DFT results

When PtBiTe (space group Pmn2<sub>1</sub>, No. 31) (+1.6% axial strain in the [001] direction) is calculated with DFT-PBEsol, the density of electronic states g(E) within roughly 0.2 eV on either side of the Fermi level is 0.530 states/eV per atom, the strain energy per atom is 1.950 meV/atom and the uniaxial stress (+ tensile, − compressive) is 1.467 GPa.
When In<sub>3</sub>GaP<sub>3</sub>As (space group Cm, No. 8) is calculated with MACE-MPA-0 (machine-learned potential), the mean atomic volume is 25.9 Å³ per atom.
When HfTaNbC<sub>2</sub> (space group Imm2, No. 44) (biaxially strained by +2% in the (001) plane) is calculated with DFT-r2SCAN (remark: without LO-TO splitting), the highest-frequency Γ mode without LO–TO splitting is 631 cm^-1.
We ran PET-OMat-S (machine-learned potential) on Hf3Cu2Zn (space group P4/mmm) (remark: without LO-TO splitting) and found that its highest-frequency Γ mode without LO–TO splitting is 168 cm^-1.
As measured, unstrained SnO (P4/nmm) has a band gap of 0.7 eV. We ran DD-r2SCANH on SnO (tin(II) oxide) (space group Pmn2<sub>1</sub>, No. 31) (biaxially strained by +2% in the (001) plane) and found that its calculated band gap is 2.66 eV.
When SnTe<sub>3</sub> (space group P4/mmm, No. 123) is calculated with DFT-PBEsol (remark: without LO-TO splitting), the highest-frequency Γ mode without LO–TO splitting is 151 cm^-1.
We ran HSEsol on Rb<sub>2</sub>CdF<sub>4</sub> (space group I4/mmm, No. 139) (biaxially strained by -0.8% in the (001) plane) and found that its calculated minimum direct band gap is 6.924 eV.
When BeCu<sub>2</sub>GeTe<sub>4</sub> (space group I-42m, No. 121) is calculated with DFT-PBEsol, the ΔE<sub>f</sub> is -0.11 eV/atom.
When CdZn3O4 (space group R-3m) is calculated with PBEsol on HSE06 bands+SOC, the μ<sub>n</sub> (directional avg., T = 300 K) is 430.9 cm2/V·s, the mobility of electrons within the basal plane at room temperature is 427.6 cm2/V·s and the c-axis electron mobility at room temperature is 437.4 cm2/V·s.
We ran DFT-HSE06 on KRhS<sub>2</sub> (space group P-3m1, No. 164) and found that its mean atomic volume is 20.1 Å³ per atom.
We ran DFT-r2SCAN on SrAgPdGe<sub>2</sub> (space group I-4m2, No. 119) and found that its density of electronic states g(E) within roughly 0.2 eV on either side of the Fermi level is 0.439 states/eV per atom, its intraband plasma frequency ω<sub>p</sub> (isotropic average) is 5.367 eV, its in-plane Drude plasma frequency is 4.795 eV, its ω<sub>p</sub> ∥ c is 6.356 eV, its orientationally averaged ρλ figure of merit is 13.27 10⁻¹⁶ Ω m² and its ρλ perpendicular to the c-axis is 15.37 10⁻¹⁶ Ω m².
When W<sub>3</sub>TiC<sub>4</sub> (space group Pmm2, No. 25) is calculated with DFT-r2SCAN, the λ<sub>e</sub>-ph is 1.056 and the conduction-electron mean free path at room temperature is 2.583 nm.